Compound; Symmetry; System; expt.; Functional; Remark; Result
AgCuAu intermetallic; No. 107; under an applied pressure of 16 GPa; -; LAK; -; "average DOS within approximately ±0.2 eV of the Fermi level 0.259 states/eV per atom; average Fermi velocity 11.70 10⁵ m/s"
orthorhombic germanium selenide; -; -0.75% [001] uniaxial strain; unstrained GeSe (Pnma): smallest direct gap = 1.15 eV (single crystal, room-temperature absorption); GW (G₀W₀@PBE); -; calculated lowest direct bandgap 1.159 eV
yttrium gallium nitride YGaN2; No. 115; +1.5% axial strain along [001] at fixed cross-section; -; PBE; -; "harmonic mean of the directional hole effective masses 1.518 m_0; ΔE vs. the undeformed cell 1.595 meV atom⁻¹; axial stress under uniaxial loading (tensile positive) 2.409 GPa"
Ruddlesden–Popper bilayer strontium ruthenate; No. 139; +2% axial strain along [100] at fixed cross-section; -; PBE; -; net spin moment 0.34 Bohr magnetons per atom
scandium indium nitride Sc3In2N5; No. 166; biaxial ε∥ = -0.8%, (0001) plane; -; CHGNet 0.3.0 (machine-learned potential); -; cell volume per atom 12.0 Å³/atom
lithium bismuth oxide LiBiO2; No. 99; -; -; rev-vdW-DF2; -; calculated energy band gap 1.58 eV
CaCuCrF6; P-31c; -; -; PBE+U; -; E_f -3.01 eV/atom
cadmium zinc oxide CdZn5O6; No. 156; constrained to the MgZn5O6 lattice; -; PBEsol; -; "elastic constant C33 221.1 GPa; elastic constant C44 9.80 GPa; Hill-averaged Poisson ratio 0.445; longitudinal sound velocity vl (polycrystalline) 5.556 km/s; polycrystalline shear wave velocity 1.750 km/s; Debye temperature derived from elastic moduli 260.6 K"
Na4B2O5; No. 15; ε_biax = +2% in the (100) plane, all other strains zero; -; PBE+D3; -; calculated energy band gap 3.51 eV
K3BiCl6; Fm-3m; -; -; PBEsol; -; cell volume per atom 34.9 Å³/atom
magnesium copper zinc oxide MgCu2Zn3O6; No. 146; -; -; SevenNet-l3i5 (machine-learned potential); -; elastic constant C44 21.63 GPa
hafnium molybdenum nitride HfMo3N4; No. 164; -; -; PET-MAD-S 1.6 (machine-learned potential); -; K0 297 GPa
nickel indium antimonide Ni2InSb; No. 71; under an applied pressure of 8 GPa; -; PBE; -; "average DOS within approximately ±0.2 eV of the Fermi level 0.509 states/eV per atom; average Fermi velocity 4.718 10⁵ m/s"
Zn2AsI; No. 156; -; -; PBE+D3(BJ); -; cell volume per atom 27.1 Å³/atom
iron cobalt boride FeCoB2; No. 26; -; -; PBEsol; -; "volumetric mass density 7.428 g/cm^3; mean distance to the closest neighbouring atom 1.951 Å; lattice constant a 3.006 Å; b-axis length 3.909 Å; lattice constant c 5.191 Å; average Co-site bond length (7 nearest neighbors) 2.099 Å"
aluminum arsenate (AlAsO4); No. 82; -; AlAsO4 (P3121): volume = 13.68 Å³/atom (diffraction); vdW-DF-C09; -; cell volume per atom 14.8 Å³/atom
ilmenite-type silver bismuthate; -; biaxial ε∥ = -0.8%, (0001) plane; -; PET-OMAD-S (machine-learned potential); -; "ΔE vs. the undeformed cell 1.001 meV atom⁻¹; mean in-plane stress σ∥ (positive = tensile) -1.363 GPa"
PtAg2 intermetallic; No. 225; -; -; LAK; -; calculated energy band gap 0.00 eV
hafnium zirconium aluminum nitride HfZrAlN3; No. 156; -; -; PET-OMat-S (machine-learned potential); -; K0 241 GPa
dysprosium lanthanum ruthenium carbide DyLaRu6C4; No. 191; -; -; PBE; -; "average DOS within approximately ±0.4 eV of the Fermi level 0.743 states/eV per atom; degree of spin polarisation around EF -42.81 %; highest spin magnetic moment among all atomic sites 4.718 μ_B"
GaInAsSb; R3m; at 1 GPa; -; r2SCAN; doubtful: the gap is so narrow that the bands may be crossed or inverted; calculated lowest direct bandgap 0.024 eV
Sn2Ge3Se5; C2/m; +2% biaxial strain in the (001) plane; -; PBEsol; -; "lattice constant a 13.73 Å; b-axis length 4.114 Å; lattice constant c 9.727 Å; volumetric mass density 5.895 g/cm^3; mean distance to the closest neighbouring atom 2.791 Å; shortest Sn–neighbor distance in the first coordination shell 2.859 Å"
strontium tin hafnium oxide SrSnHf2O6; No. 123; -; -; vdW-DF-C09; doubtful; electron effective mass 0.86 m_0
Ge5Si3; P3m1; at 4 GPa; -; GFN1-xTB (tight binding); -; minimum optical phonon frequency ω_min at the Γ point (imaginary modes negative) 40.89 cm-1
Nb2O5; Pmmn; -; -; PET-OMAD-S (machine-learned potential); -; K0 155 GPa
TiRuIrAl; P4mm; +2.4% biaxial strain in the (110) plane; -; PBEsol; -; strain component in the direction normal to (110) -1.713 %
titanium dioxide (TiO2); No. 154; ε_biax = +1.6% in the (0001) plane, all other strains zero; unstrained TiO2 (rutile, P42/mnm): highest zone-centre phonon = 24.78 THz, or 826.6 cm⁻¹ (B2g mode, Raman scattering); PET-OMAD-S (machine-learned potential); without LO-TO splitting; highest Γ-point phonon frequency 935 cm-1
thallium calcium bromide (TlCaBr3); No. 221; -; -; PBEsol; -; harmonic mean of the directional hole effective masses 1.611 m_0
Mo4S3Se3Te2; No. 156; -; -; HSE06; -; calculated energy band gap 0.71 eV
yttrium scandium indium nitride YScInN3; No. 44; -; -; SevenNet-0 (machine-learned potential); -; E_f -1.15 eV/atom
lanthanum scandium aluminum oxide La2ScAl3O9; No. 65; under an applied pressure of 8 GPa; -; PBE; -; "lattice constant a 5.270 Å; b-axis length 15.74 Å; lattice constant c 3.721 Å; volumetric mass density 5.894 g/cm^3; mean distance to the closest neighbouring atom 1.996 Å; shortest Sc–neighbor distance in the first coordination shell 2.506 Å"
YInTe2Cl2; -; two-dimensional structure; -; HSE06@PBE; doubtful; E_vac − E_VBM 6.20 eV